{"formula": "Mg2GeSiN4", "sg": "Pc", "xc": "HSE06", "theoretical energy band gap [eV]": 4.89}
{"formula": "AsPt6", "sg": "P4/mmm", "xc": "r2SCAN", "volume [Å^3/atom]": 16.0}
{"formula": "HP3-S2Si", "case": "Cl_S defect", "xc": "r2SCAN, against HSE06's band edges", "donor ionization energy ΔED from the conduction band edge [eV]": 1.56, "EA − EV [eV]": 3.11, "depth of the defect's deepest level from the nearer band edge [eV]": 1.56}
{"formula": "Au3Cu2", "sg": "I4/mmm", "case": "(001) face", "xc": "the study of adsorption in the RPA (on RPBE's orbitals and structures)", "E_top − E_other for CO (RPA, most favorable other site) [eV]": -0.25}
{"formula": "Sr3Zr2O7", "sg": "Ccce", "xc": "r2SCAN", "volume [Å^3/atom]": 14.8}
{"formula": "SmCo2Si2", "sg": "I4/mmm", "case": "(103) surface, no spin", "xc": "r2SCAN", "γ_surf [J/m²]": 1.82}
{"formula": "pyrochlore O7Sc2Si2", "sg": "Fd-3m", "xc": "r2SCAN+rVV10", "ΔHf [eV/atom]": -3.45}
{"formula": "Si2Zr", "sg": "Cmcm", "case": "(021) face", "xc": "RPBE", "RPBE-calculated hydrogen adsorption energy ΔE_H* [eV]": -0.45}
{"formula": "Co3Ni", "sg": "P63/mmc", "case": "double counting: fixed, kelvin: 600", "xc": "r2SCAN+DMFT at 600 K with a fixed double counting, paramagnetic", "theoretical paramagnetic-phase band gap from dynamical mean-field theory [eV]": 0.0}
{"formula": "Rb2SSe", "sg": "P31m", "xc": "r2SCAN+rVV10", "magnetic moment per atom [μB/atom]": 0.00}
{"formula": "inverse spinel O4SnZn2", "sg": "P4122", "xc": "r2SCAN", "theoretical energy band gap [eV]": 2.00}
{"formula": "lautite (AsCuS)", "xc": "r2SCAN", "ΔHf [eV/atom]": -0.24, "experiment": "formation enthalpy -64.3 kJ/mol (at 298 K, by electromotive force measurements)"}
{"formula": "C2Hf8O", "sg": "C2/m", "case": "(001) face", "xc": "r2SCAN", "work function [eV]": 4.00}
{"formula": "In2PSb", "sg": "I-42d", "xc": "HSE06", "magnetic moment per atom [μB/atom]": 0.00}
{"formula": "Ba3ZnO4", "sg": "Pnma", "xc": "r2SCAN", "magnetic moment per atom [μB/atom]": 0.00}
{"formula": "As2Ni3Rb", "sg": "C2/m", "case": "(001) face", "xc": "RPBE", "remark": "relaxed again to a volume 9% larger than its try's", "RPBE-calculated hydrogen adsorption energy ΔE_H* [eV]": 0.25, "RPBE-calculated sulfur adsorption energy ΔE_S* [eV]": -0.71, "DFT-RPBE ΔΔE_ads(H − S) [eV]": 0.96}